Simulation summary

GGA-PBEsol predicts that BaAl2O4 (space group Ama2) has a one-third of the trace of the high-frequency dielectric tensor of 3.089 and a directionally averaged long-wavelength refractive index of 1.758. As measured, BaAl2O4 (P63) has a refractive index of 1.683 (at 589 nm). GGA-PBEsol predicts that Sr6As3ICl2 (space group C2/m) has a one-third of the trace of the high-frequency dielectric tensor of 6.051 and a directionally averaged long-wavelength refractive index of 2.460. r2SCAN+D3(BJ) gives K2In2Si3GeO12 (space group P1) a one-third of the trace of the high-frequency dielectric tensor of 3.010 and a directionally averaged long-wavelength refractive index of 1.735. GGA-PBEsol gives AgBC4P2N2 (space group Cmm2) a one-third of the trace of the high-frequency dielectric tensor of 3.242 and a directionally averaged long-wavelength refractive index of 1.801. GGA-PBEsol gives NaSbTe2 (space group R3m) (remark: doubtful) a one-third of the trace of the high-frequency dielectric tensor of 16.42, a mean phonon thermal conductivity κph at a temperature of 300 K of 1.246 W/(m·K), a phonon thermal conductivity κph in the plane normal to c at 300 K of 1.488 W/(m·K), a c-axis lattice thermal conductivity at 300 K of 0.762 W/(m·K), an average lattice thermal conductivity of the isotopically pure crystal at 300 K of 1.253 W/(m·K) and a directionally averaged long-wavelength refractive index of 4.052. Measurements on NaSbTe2 (alloy, Fm-3m) find a thermal conductivity of 0.75 W/(m K) (300 K). GGA-PBEsol predicts that Ca4BiTe2Br (space group I4/mmm) (remark: doubtful) has a one-third of the trace of the high-frequency dielectric tensor of 7.674 and a directionally averaged long-wavelength refractive index of 2.770. r2SCAN+D3(BJ) gives FrAu2CuSe2 (space group C2/m) (cell parameters taken from FrAu2CuS2) a one-third of the trace of the high-frequency dielectric tensor of 5.706 and a directionally averaged long-wavelength refractive index of 2.389. r2SCAN+D3(BJ)-ATM predicts that Li2YSbSe4 (space group P2/m) has a one-third of the trace of the high-frequency dielectric tensor of 8.553 and a directionally averaged long-wavelength refractive index of 2.925.